Calculated properties

Q: What does PBEsol give for In5AsSb4 (R-3m)?
A: The formation energy is 0.00 eV/atom.

Task: estimate the HSE06 result for Hf₂V₃Rh (No. 166).
Answer: elastic constant C33 313.2 GPa, elastic constant C44 95.77 GPa, Poisson's ratio (Hill average) 0.312, longitudinal speed of sound in a polycrystal 5.328 km/s, transverse speed of sound in a polycrystal 2.785 km/s and elastic Debye temperature 367.9 K

Q: What does r²SCAN+D3(BJ)+SOC give for KScS₂ (No. 194)?
A: The volume is 22.5 Å³/atom.
Experiment gives KScS2 (R-3m) a volume of 22.76 Å³/atom (292 K, diffraction).

Q: What does PET-OMAD-S (machine-learned potential) give for Mo₄IrRhAl₆ (No. 164) (remark: without LO-TO splitting)?
A: The highest zone-center phonon is 581 cm-1.

Q: What does HSE06 give for Ba4SiGe3 (Cm) (+0.8% uniaxial strain along [010])?
A: The theoretical band gap is 0.00 eV.

Task: estimate the PBEsol result for Y₂GeC (No. 194).
Answer: density of states within about 0.2 eV of the Fermi level 0.270 states/eV per atom, shear modulus (Hill average) 58.32 GPa, Young's modulus (Hill average) 143.7 GPa, elastic constant C11 165.0 GPa, elastic constant C12 56.34 GPa and elastic constant C13 44.75 GPa

Q: What does DSH give for BaZnO₂ (No. 152) ((101̄0)-plane biaxial strain: -2.4%)?
A: The theoretical band gap is 5.25 eV.

Q: What does Stillinger-Weber (force field) give for HgZn6S7 (R3m)?
A: The elastic constant C44 is 20.88 GPa, the Poisson's ratio (Hill average) is 0.369, the longitudinal speed of sound in a polycrystal is 4.733 km/s, the transverse speed of sound in a polycrystal is 2.157 km/s and the elastic Debye temperature is 264.5 K.

Task: estimate the N12 result for Zn₃Se₂Te (No. 157).
Answer: formation energy -0.54 eV/atom

Task: estimate the SOGGA result for FeCo2Pt5 (Imma).
Answer: magnetic moment 1.10 μB/atom

Task: estimate the SG4 result for BaRuGa6 (P4/mmm).
Answer: volume 19.5 Å³/atom

Q: What does PBEsol give for Au₃InBi (No. 156) ((0001)-plane biaxial strain: +3%)?
A: The volume is 23.0 Å³/atom.

Task: estimate the r²SCAN result for WMoRuNi (No. 25) (+1.6% [010] uniaxial strain).
Answer: density of states within about 0.2 eV of the Fermi level 0.939 states/eV per atom, mean Fermi velocity 3.588 10⁵ m/s, energy relative to the unstrained cell 3.865 meV/atom and uniaxial stress, positive in tension 5.663 GPa

Task: estimate the r²SCAN result for SrZrO₃ (No. 167).
Answer: theoretical band gap 4.22 eV

Q: What does MACE-MPA-0 (machine-learned potential) give for Ni₅Ir (No. 123)?
A: The volume is 11.6 Å³/atom.

Q: What does HSE06 give for Cu₂ZnSiS₄ (No. 31) (+3% [010] uniaxial strain)?
A: The theoretical band gap is 2.75 eV.
In the lab, unstrained Cu2ZnSiS4 (orthorhombic, wurtzite-derived, Pmn21) shows a band gap of 3.04 eV.